TiSi3O8 (space group R3m) / PBEsol+U / calculated band gap 4.32 eV
PdCoNi6 (space group P4/mmm) / SevenNet-l3i5 (machine-learned potential) / volume 11.4 Å3/atom
Sn2Ge2SSe3 (space group Pm), at 4 GPa / PW91 / calculated band gap 0.18 eV
ordered Cd0.125Zn0.875Te (space group R3m) / DFT (PBE) / lattice constant a 4.406 Å / lattice parameter c 86.56 Å / density 5.445 g/cm^3 / mean nearest-neighbour distance 2.684 Å / distance from tellurium to the closest atom in its first coordination shell 2.669 Å / longest Te bond length in the first coordination shell 2.845 Å
ordered CoNiSi0.75Ge0.25 (space group Pm) / DFT (PBE) / volume 11.1 Å3/atom
Be3La2P4 (space group P-6m2) / DFT (PBEsol) / E_f -0.64 eV/atom
Pt2Al (space group P63/mmc) / EAM (force field) (remark: doubtful: it relaxed to a cell whose proportions differ from the given one's by over 8%; without LO-TO splitting) / top zone-centre optical mode 258 cm⁻¹
Co (space group Fm-3m), +1% axial strain in the [111] direction / PW91 / calculated band gap 0.00 eV [experiment: unstrained Co (A1, Fm-3m): band gap 0 eV (metallic, no gap)]
Ti (space group P6/mmm), -1.6% biaxial strain in the (11-20) plane / GFN1-xTB (tight binding) / lowest optical-branch frequency at the BZ center (negative for an imaginary mode) -48.52 cm⁻¹
Pd3Al (space group Pm-3m), using the Ni3Al cell parameters / PET-OMat-S (machine-learned potential) (remark: without LO-TO splitting) / top zone-centre optical mode 417 cm⁻¹
Ba2RuTaO6 (space group P4/mmm) / DFT (r2SCAN) / magnetization M 0.12 Bohr magnetons per atom
FePd3Ni3Al (space group P-4m2) / DFT (PBEsol) / calculated band gap 0.00 eV
Ba2ZrPbO6 (space group I4/m), +0.8% biaxial strain in the (001) plane / DFT (PBEsol) / lattice constant a 5.991 Å / lattice parameter c 8.454 Å / density 7.324 g/cm^3 / mean nearest-neighbour distance 2.233 Å / distance from oxygen to the closest atom in its first coordination shell 2.071 Å / longest O bond length in the first coordination shell 2.184 Å
L12 ScGa3 (space group Pm-3m) / PET-OMat-S (machine-learned potential) / bulk modulus K 72 GPa
ordered Sn0.25Ge0.25Si0.5O2 (space group C2) / DFT (LDA) (remark: doubtful: it relaxed to a cell whose proportions differ from the given one's by over 8%; without LO-TO splitting) / top zone-centre optical mode 1042 cm⁻¹
Rh5B4 (space group P63/mmc), -1.5% axial strain in the [11-20] direction / DFT (PBE) (remark: doubtful) / electronic density of states near the Fermi level (within about 0.4 eV) 0.330 states/eV per atom
L12 Ag3Au (space group Pm-3m) / DFT (PBE) / volume 17.8 Å3/atom
PbCl2 (space group P63mc) / rev-vdW-DF2 / lowest optical-branch frequency at the BZ center (negative for an imaginary mode) 24.90 cm⁻¹
In3Sn (space group Cmmm), (010)-plane biaxial strain: +1.5%, cell clamped out of plane / revPBE / calculated band gap 0.00 eV [experiment: unstrained In3Sn (I4/mmm): band gap 0 eV (a metal, no gap)]
HfSnS2Se2 (space group C2) / DFT (PBEsol) / average electron effective mass 0.60 mₑ
ordered Ta0.2Nb0.8N (space group P-6m2), (0001) biaxial strain, ε = +1.5% / PET-OMat-S (machine-learned potential) / energy relative to the unstrained structure 10.65 meV/atom / mean biaxial stress (tension positive) 9.980 GPa
B2 TiCu (space group Pm-3m) / DFT (r2SCAN) / largest local magnetic moment (spin contribution) 0.669 Bohr magnetons
hcp Cu, pressurized to 4.5 GPa / DFT (r2SCAN) / volume 11.2 Å3/atom [experiment: Cu (Fm-3m) at ambient pressure: volume 11.58 Å³/atom (diffraction)]
ordered Hf0.2Ti0.8N (space group I4/m), +1% axial strain in the [001] direction / DFT (r2SCAN) / lattice constant a 6.794 Å / lattice parameter c 4.358 Å / density 7.263 g/cm^3 / mean nearest-neighbour distance 2.108 Å / distance from titanium to the closest atom in its first coordination shell 2.094 Å / longest Ti bond length in the first coordination shell 2.179 Å
tetragonal PbTiO3 (space group P4mm), +3% biaxial strain in the (110) plane, other dimensions held / DFT (r2SCAN) / calculated E_g^dir 2.709 eV
rock-salt YSe (space group Fm-3m), -1.2% biaxial strain in the (001) plane / DFT (PBEsol) / volume 22.6 Å3/atom [experiment: unstrained YSe (Fm-3m): volume 23.19 Å³/atom (diffraction)]
Cd4S3Se (space group Amm2), +3% uniaxial strain along [010] / DFT (PBE) / lattice constant a 4.248 Å / cell length b 8.739 Å / lattice parameter c 11.73 Å / density 4.767 g/cm^3 / mean nearest-neighbour distance 2.591 Å / distance from cadmium to the closest atom in its first coordination shell 2.579 Å
ordered Mg0.5Zn0.5O (space group Pm), (001) biaxial strain, ε = -0.75% / rigid-ion Morse (force field) / energy relative to the unstrained structure 0.542 meV/atom / mean biaxial stress (tension positive) -0.964 GPa
cubic Sr2NiWO6 / DFT (LDA) / largest local magnetic moment (spin contribution) 1.543 Bohr magnetons [experiment: Sr2NiWO6 (I4/m): ordered moment 1.9 μB (for Ni, give or take 0.2, at 1.5 K, by neutron diffraction, on a powder)]
Ga3B2P5 (space group R3m) / DFT (LDA) / E_f -0.20 eV/atom
BiSbTe2 (space group P3m1), -1.2% biaxial strain in the (0001) plane / PBE+D3(BJ) / lowest optical-branch frequency at the BZ center (negative for an imaginary mode) 21.49 cm⁻¹
hexagonal close-packed Al, (0001)-plane biaxial strain: -2.4%, cell clamped out of plane / DFT (PBE) (remark: doubtful) / energy relative to the unstrained structure 13.50 meV/atom